DFT results

Task: estimate the PET-OMAD-S (machine-learned potential) result for rhombohedral discandium trisulfide (Sc2S3) [R-3c, no. 167].
Answer: average lattice thermal conductivity at 300 K 5.611 W/m·K, κ_ph(300 K) perpendicular to the c axis 4.888 W/m·K, κ_L along the c axis at 300 K 7.057 W/m·K and average lattice thermal conductivity of the isotopically pure crystal at 300 K 5.628 W/m·K

Q: What does PBEsol give for orthorhombic SnZnCu2Se2S2 [Fmm2, no. 42] (superlattice, 1/1 stacking)?
A: The average lattice thermal conductivity at 300 K is 8.803 W/m·K and the average lattice thermal conductivity of the isotopically pure crystal at 300 K is 8.948 W/m·K.

Q: What does PBEsol give for GeSi3 [P-4m2] (+0.75% biaxial strain in the (001) plane) (remark: doubtful: two programs disagree under PBEsol)?
A: The average lattice thermal conductivity at 300 K is 70.69 W/m·K and the κ_L along the c axis at 300 K is 61.95 W/m·K.
Experimentally, Si0.75Ge0.25 (alloy, amorphous) has a thermal conductivity of 0.76 W/(m K) (298 K, cross-plane, sputtered film) and a thermal conductivity of 0.76 W/(m K) (film, differential 3-omega).

Q: What does PBEsol give for orthorhombic PbSn2SiO8 [Imm2, no. 44] (remark: doubtful)?
A: The average lattice thermal conductivity at 300 K is 9.201 W/m·K and the average lattice thermal conductivity of the isotopically pure crystal at 300 K is 9.294 W/m·K.

Task: estimate the r2SCAN result for tetragonal Al3AgP2Se2 [P-4m2, no. 115] (remark: doubtful).
Answer: average lattice thermal conductivity at 300 K 2.920 W/m·K, κ_ph(300 K) perpendicular to the c axis 3.970 W/m·K, κ_L along the c axis at 300 K 0.820 W/m·K and average lattice thermal conductivity of the isotopically pure crystal at 300 K 2.946 W/m·K

Q: What does r2SCAN give for In7AlN8 [P3m1] (remark: doubtful)?
A: The average lattice thermal conductivity at 300 K is 48.35 W/m·K and the κ_ph(300 K) perpendicular to the c axis is 56.41 W/m·K.

Task: estimate the r2SCAN result for MgZn3O4 [P-43m] (at 6 GPa).
Answer: average lattice thermal conductivity at 300 K 31.24 W/m·K and average lattice thermal conductivity of the isotopically pure crystal at 300 K 34.58 W/m·K

Q: What does r2SCAN give for rock-salt MgSe [Fm-3m] (-0.75% uniaxial strain along [111])?
A: The average lattice thermal conductivity at 300 K is 11.30 W/m·K, the κ_ph(300 K) perpendicular to the c axis is 11.06 W/m·K, the κ_L along the c axis at 300 K is 11.77 W/m·K and the average lattice thermal conductivity of the isotopically pure crystal at 300 K is 11.68 W/m·K.

Q: What does PBEsol give for Sc2ZnO4 [R3m] (at 8 GPa) (remark: doubtful: two programs disagree under PBEsol)?
A: The average lattice thermal conductivity at 300 K is 6.468 W/m·K, the κ_L along the c axis at 300 K is 4.960 W/m·K and the average lattice thermal conductivity of the isotopically pure crystal at 300 K is 6.527 W/m·K.

Q: What does r2SCAN give for hexagonal dilithium peroxide (LiO) [P-62m, no. 189] (uniaxial [1-100] strain of +2%)?
A: The average lattice thermal conductivity at 300 K is 7.453 W/m·K, the κ_ph(300 K) perpendicular to the c axis is 6.413 W/m·K, the κ_L along the c axis at 300 K is 9.532 W/m·K and the average lattice thermal conductivity of the isotopically pure crystal at 300 K is 7.486 W/m·K.

Q: What does r2SCAN give for trigonal ordered Mg2Si0.5Ge0.5O4 [P3m1, no. 156]?
A: The average lattice thermal conductivity at 300 K is 6.495 W/m·K, the κ_ph(300 K) perpendicular to the c axis is 4.856 W/m·K, the κ_L along the c axis at 300 K is 9.771 W/m·K and the average lattice thermal conductivity of the isotopically pure crystal at 300 K is 6.611 W/m·K.

Q: What does PBEsol give for Zn2SO [Pmc21]?
A: The average lattice thermal conductivity at 300 K is 18.36 W/m·K and the average lattice thermal conductivity of the isotopically pure crystal at 300 K is 19.13 W/m·K.

Task: estimate the PET-MAD-S 1.6+D3(BJ) (machine-learned potential) result for tetragonal Al3P2Sb [I-4m2, no. 119] (uniaxial [001] strain of +2%).
Answer: average lattice thermal conductivity at 300 K 30.91 W/m·K, κ_ph(300 K) perpendicular to the c axis 35.51 W/m·K and average lattice thermal conductivity of the isotopically pure crystal at 300 K 31.31 W/m·K

Task: estimate the r2SCAN result for rutile tin(IV) oxide.
Answer: average lattice thermal conductivity at 300 K 45.27 W/m·K, κ_ph(300 K) perpendicular to the c axis 38.41 W/m·K, κ_L along the c axis at 300 K 58.97 W/m·K and average lattice thermal conductivity of the isotopically pure crystal at 300 K 47.90 W/m·K
In the lab, it shows a thermal conductivity of 0.311 W/(cm K) (ceramic, 315 K, 98 wt% SnO2, bulk density 6.5 g/cm3), a thermal conductivity of 55 W/(m K) (rutile, in the basal plane) and a thermal conductivity of 51.4 W/(m K) (tetragonal, single crystal, along c, 298 K, laser flash).

Q: What does r2SCAN give for LiInO2 [P3m1]?
A: The average lattice thermal conductivity at 300 K is 7.784 W/m·K, the κ_ph(300 K) perpendicular to the c axis is 8.209 W/m·K, the κ_L along the c axis at 300 K is 6.935 W/m·K and the average lattice thermal conductivity of the isotopically pure crystal at 300 K is 7.807 W/m·K.

Q: What does PET-MAD-S 1.6 (machine-learned potential) give for tetragonal bismuth oxyselenide (Bi2O2Se) [I4/mmm, no. 139]?
A: The average lattice thermal conductivity at 300 K is 2.108 W/m·K, the κ_ph(300 K) perpendicular to the c axis is 2.554 W/m·K, the κ_L along the c axis at 300 K is 1.216 W/m·K and the average lattice thermal conductivity of the isotopically pure crystal at 300 K is 2.118 W/m·K.
Measurements on it find a thermal conductivity of 1 W/(m K) (polycrystal, 295 K, measured total), a thermal conductivity of 1.74 W/(m K) (single crystal, in the basal plane, 300 K, frequency-domain thermoreflectance) and a thermal conductivity of 0.92 W/(m K) (single crystal, along c, 300 K, frequency-domain thermoreflectance).